First-principles data

r2SCAN predicts that Zr$_2$WTiSi$_4$ (space group Pm, No. 6) (uniaxial strain ∥ [100]: -1.6%) has a length of lattice vector a of 5.036 Å, a b-axis lattice constant of 3.757 Å, a c-axis length of 6.690 Å, a density ρ of 6.912 g cm⁻³, a mean nearest-neighbor separation of 2.516 Å and a shortest Si–X distance (X in the first shell) of 2.395 Å.
PBEsol gives cubic perovskite CsPbCl$_3$ ((111) plane strained biaxially by -0.8%) a length of lattice vector a of 5.605 Å, a density ρ of 4.212 g cm⁻³, a mean nearest-neighbor separation of 3.029 Å, a shortest Cl–X distance (X in the first shell) of 2.802 Å, a distance from chlorine to the furthest atom in its first coordination sphere of 2.802 Å and a (111) out-of-plane strain of 1.127 %. As measured, unstrained CsPbCl3 (cubic perovskite, Pm-3m) has a density of 4.168 g/cm³ (323 K, X-ray). As measured, unstrained CsPbCl3 (perovskite, Pm-3m) has a = 5.605 Å (high-temperature form, above 47 C).
PBEsol gives HfNb2TiO8 (space group Cmm2) (+4.5% biaxial strain in the (010) plane) a length of lattice vector a of 7.034 Å, a b-axis lattice constant of 6.603 Å, a c-axis length of 6.402 Å, a density ρ of 6.033 g cm⁻³, a mean nearest-neighbor separation of 2.003 Å and a shortest Nb–X distance (X in the first shell) of 1.939 Å.
PBEsol predicts that Sr3Ti2SnO9 (space group P4/mmm) (-1.6% uniaxial strain along [001]) has a length of lattice vector a of 3.974 Å, a c-axis length of 11.65 Å, a density ρ of 5.608 g cm⁻³, a mean nearest-neighbor separation of 2.107 Å, a shortest O–X distance (X in the first shell) of 1.892 Å and a distance from oxygen to the furthest atom in its first coordination sphere of 2.030 Å.
PBEsol predicts that Fe$_9$PtPd$_2$ (space group P4/mmm, No. 123) has a length of lattice vector a of 3.684 Å, a c-axis length of 11.05 Å, a density ρ of 10.07 g cm⁻³, a mean nearest-neighbor separation of 2.601 Å, a shortest Fe–X distance (X in the first shell) of 2.598 Å and a distance from iron to the furthest atom in its first coordination sphere of 2.610 Å.
PBEsol predicts that SrZn$_2$Sb$_2$ (space group P$\bar{3}$m1, No. 164) (at 2 gigapascals) has a length of lattice vector a of 4.432 Å, a c-axis length of 7.484 Å, a density ρ of 6.025 g cm⁻³, a mean nearest-neighbor separation of 2.778 Å, a shortest Sr–X distance (X in the first shell) of 3.251 Å and a distance from strontium to the furthest atom in its first coordination sphere of 3.251 Å. In experiments on SrZn2Sb2 (P-3m1) at ambient pressure, a = 4.503, c = 7.721 Å (polycrystal).
PBEsol gives ordered AlP$_{0.25}$Sb$_{0.75}$ (space group Pmm2, No. 25) a length of lattice vector a of 4.236 Å, a b-axis lattice constant of 8.491 Å, a c-axis length of 5.964 Å, a density ρ of 3.902 g cm⁻³, a mean nearest-neighbor separation of 2.526 Å and a shortest Sb–X distance (X in the first shell) of 2.638 Å.
PBE predicts that NaCoO$_2$ (space group Pmmn, No. 59) (uniaxial strain ∥ [001]: -1%) has a length of lattice vector a of 2.851 Å, a b-axis lattice constant of 4.839 Å, a c-axis length of 6.168 Å, a density ρ of 4.446 g cm⁻³, a mean nearest-neighbor separation of 1.991 Å and a shortest Co–X distance (X in the first shell) of 1.881 Å.
r2SCAN predicts that ordered Sn$_{0.25}$Ge$_{0.5}$Si$_{0.25}$O$_2$ (space group C2/m, No. 12) ((001) plane strained biaxially by +1%) has a length of lattice vector a of 8.870 Å, a b-axis lattice constant of 5.910 Å, a c-axis length of 4.425 Å, a density ρ of 6.015 g cm⁻³, a mean nearest-neighbor separation of 1.848 Å and a shortest O–X distance (X in the first shell) of 1.781 Å.
PBE gives MoSn3S8 (space group R-3m) (+1% biaxial strain in the (0001) plane) a length of lattice vector a of 7.575 Å, a c-axis length of 17.70 Å, a density ρ of 4.014 g cm⁻³, a mean nearest-neighbor separation of 2.514 Å, a shortest Sn–X distance (X in the first shell) of 2.623 Å and a distance from tin to the furthest atom in its first coordination sphere of 2.641 Å.
PBEsol gives PdNiGe$_2$ (space group P4mm, No. 99) a length of lattice vector a of 3.346 Å, a c-axis length of 5.037 Å, a density ρ of 9.139 g cm⁻³ and a mean nearest-neighbor separation of 2.451 Å.
PBE predicts that PbMgSSe (space group R3m) (at 2 GPa) has a length of lattice vector a of 4.097 Å, a c-axis length of 22.20 Å, a density ρ of 5.288 g cm⁻³, a mean nearest-neighbor separation of 2.553 Å, a shortest Se–X distance (X in the first shell) of 2.578 Å and a distance from selenium to the furthest atom in its first coordination sphere of 2.578 Å.
PBE gives Pd$_3$Au$_3$Sn$_2$ (space group R$\bar{3}$m, No. 166) a length of lattice vector a of 4.600 Å, a c-axis length of 23.73 Å, a density ρ of 13.15 g cm⁻³ and a mean nearest-neighbor separation of 2.780 Å.
PBEsol gives CdMn$_4$S$_5$ (space group R$\bar{3}$m, No. 166) ((0001) plane strained biaxially by +0.75%) a length of lattice vector a of 3.578 Å, a c-axis length of 43.98 Å, a density ρ of 5.033 g cm⁻³, a mean nearest-neighbor separation of 2.509 Å, a shortest Mn–X distance (X in the first shell) of 2.472 Å and a distance from manganese to the furthest atom in its first coordination sphere of 2.505 Å.
PBEsol predicts that Pb$_3$ZnS$_4$ (space group R$\bar{3}$m, No. 166) has a length of lattice vector a of 4.001 Å, a c-axis length of 39.76 Å, a density ρ of 7.367 g cm⁻³, a mean nearest-neighbor separation of 2.807 Å, a shortest Pb–X distance (X in the first shell) of 2.911 Å and a distance from lead to the furthest atom in its first coordination sphere of 2.938 Å.
PBE predicts that ScInYN3 (space group P-3m1) (-0.75% biaxial strain in the (0001) plane) has a length of lattice vector a of 3.322 Å, a c-axis length of 16.25 Å, a density ρ of 6.216 g cm⁻³, a mean nearest-neighbor separation of 2.336 Å, a shortest In–X distance (X in the first shell) of 2.353 Å and a distance from indium to the furthest atom in its first coordination sphere of 2.354 Å.
PBE predicts that ordered CoGe$_{0.25}$Si$_{0.75}$ (space group R3, No. 146) (uniaxial strain ∥ [1$\bar{1}$00]: -1%) has a length of lattice vector a of 6.293 Å, a c-axis length of 7.840 Å, a density ρ of 7.228 g cm⁻³, a mean nearest-neighbor separation of 2.333 Å, a shortest Si–X distance (X in the first shell) of 2.312 Å and a distance from silicon to the furthest atom in its first coordination sphere of 2.813 Å.
PBEsol predicts that SnGeSi14 (space group P-42m) has a length of lattice vector a of 5.515 Å, a c-axis length of 11.02 Å, a density ρ of 2.895 g cm⁻³, a mean nearest-neighbor separation of 2.375 Å, a shortest Ge–X distance (X in the first shell) of 2.385 Å and a distance from germanium to the furthest atom in its first coordination sphere of 2.385 Å.
PBEsol gives ordered Cd$_{0.5}$Zn$_{0.5}$Ge$_2$O$_5$ (space group Amm2, No. 38) ((001) plane strained biaxially by -2.4%) a length of lattice vector a of 9.858 Å, a b-axis lattice constant of 3.489 Å, a c-axis length of 10.34 Å, a density ρ of 5.869 g cm⁻³, a mean nearest-neighbor separation of 1.877 Å and a shortest Zn–X distance (X in the first shell) of 1.958 Å.
PBE gives Ti$_3$Co$_3$GeSi$_2$ (space group P$\bar{6}$2m, No. 189) ((0001) plane strained biaxially by -1.6%) a length of lattice vector a of 5.953 Å, a c-axis length of 3.833 Å, a density ρ of 6.341 g cm⁻³, a mean nearest-neighbor separation of 2.403 Å, a shortest Ge–X distance (X in the first shell) of 2.414 Å and a distance from germanium to the furthest atom in its first coordination sphere of 2.656 Å.
PBE+D3(BJ) predicts that ordered MoSe$_{1.5}$Te$_{0.5}$ (space group P3m1, No. 156) (P3m1-type order, 24% pairs of dissimilar atoms) has a length of lattice vector a of 3.327 Å, a c-axis length of 12.94 Å, a density ρ of 7.449 g cm⁻³ and a mean nearest-neighbor separation of 2.559 Å.
PBEsol predicts that SnPbSi$_3$Ge$_5$ (space group P1, No. 1) has a length of lattice vector a of 5.804 Å, a b-axis lattice constant of 7.076 Å, a c-axis length of 7.108 Å, a density ρ of 5.283 g cm⁻³ and a mean nearest-neighbor separation of 2.460 Å.
PBE gives Pb2FeTaO6 (space group Pmm2) (-1% biaxial strain in the (010) plane) (remark: not the ground state) a length of lattice vector a of 3.941 Å, a b-axis lattice constant of 8.336 Å, a c-axis length of 4.026 Å, a density ρ of 9.381 g cm⁻³, a mean nearest-neighbor separation of 2.067 Å and a shortest Pb–X distance (X in the first shell) of 2.515 Å.
PBEsol predicts that TaTi$_3$Si$_3$Ge (space group Pmm2, No. 25) ((001) plane strained biaxially by +1.2%) has a length of lattice vector a of 3.619 Å, a b-axis lattice constant of 4.474 Å, a c-axis length of 7.421 Å, a density ρ of 6.654 g cm⁻³, a mean nearest-neighbor separation of 2.574 Å and a shortest Si–X distance (X in the first shell) of 2.552 Å.
LDA predicts that ordered Ge$_{0.75}$Si$_{0.25}$ (space group P$\bar{3}$m1, No. 164) ((11$\bar{2}$0) plane strained biaxially by +1%) has a length of lattice vector a of 3.949 Å, a c-axis length of 13.07 Å, a density ρ of 4.662 g cm⁻³, a mean nearest-neighbor separation of 2.412 Å, a shortest Ge–X distance (X in the first shell) of 2.404 Å and a distance from germanium to the furthest atom in its first coordination sphere of 2.467 Å.
r2SCAN gives WTi3Si2Ge2 (space group Pm) (-2.4% biaxial strain in the (001) plane) a length of lattice vector a of 4.812 Å, a b-axis lattice constant of 2.982 Å, a c-axis length of 8.307 Å, a density ρ of 7.366 g cm⁻³, a mean nearest-neighbor separation of 2.637 Å and a shortest Ti–X distance (X in the first shell) of 2.635 Å.
PBE+D3(BJ) gives As$_2$ScB$_3$N$_6$ (space group P3m1, No. 156) (at 8 gigapascals) a length of lattice vector a of 2.669 Å, a c-axis length of 19.31 Å, a density ρ of 4.341 g cm⁻³, a mean nearest-neighbor separation of 1.741 Å and a ⟨d⟩ from the Sc site to its 3 NNs of 1.979 Å.
PBE+U predicts that K$_2$FeC$_2$O$_6$ (space group Fdd2, No. 43) has a length of lattice vector a of 11.88 Å, a b-axis lattice constant of 17.53 Å and a c-axis length of 6.770 Å.
PBEsol predicts that TiO$_2$(B) has a length of lattice vector a of 12.17 Å, a b-axis lattice constant of 3.733 Å, a c-axis length of 6.535 Å, a density ρ of 3.737 g cm⁻³, a mean nearest-neighbor separation of 1.851 Å and a β (conventional cell) of 107.0 degrees. In the lab, it shows a = 12.197, b = 3.754, c = 6.535 Å (on the paper's own axes) and a density of 3.73 g/cm³ (TiO2(B), monoclinic).
r2SCAN gives ordered W$_{0.4}$Mo$_{0.6}$ (space group C2/m, No. 12) (uniaxial strain ∥ [100]: +0.75%) a length of lattice vector a of 9.975 Å, a b-axis lattice constant of 3.155 Å, a c-axis length of 7.083 Å, a density ρ of 13.73 g cm⁻³, a mean nearest-neighbor separation of 2.733 Å and a shortest W–X distance (X in the first shell) of 2.735 Å.
LDA gives V2O5 (space group Pmmn) (+2% uniaxial strain along [100]) a length of lattice vector a of 3.597 Å, a b-axis lattice constant of 11.52 Å, a c-axis length of 3.946 Å, a density ρ of 3.696 g cm⁻³, a mean nearest-neighbor separation of 1.696 Å and a shortest O–X distance (X in the first shell) of 1.592 Å. In the lab, V2O5 (Pmmn) shows a = 3.564, b = 11.512, c = 4.368 Å (292 K, diffraction, on the paper's own axes). In the lab, unstrained V2O5 (orthorhombic, Pmmn) shows a density of 3.35 g/cm³ (theoretical density).
PBE gives ordered Zr$_{0.75}$Ti$_{0.25}$O$_2$ (space group Amm2, No. 38) (uniaxial strain ∥ [100]: -0.5%) a length of lattice vector a of 3.564 Å, a b-axis lattice constant of 7.146 Å, a c-axis length of 10.59 Å, a density ρ of 5.534 g cm⁻³, a mean nearest-neighbor separation of 2.010 Å and a shortest O–X distance (X in the first shell) of 1.939 Å.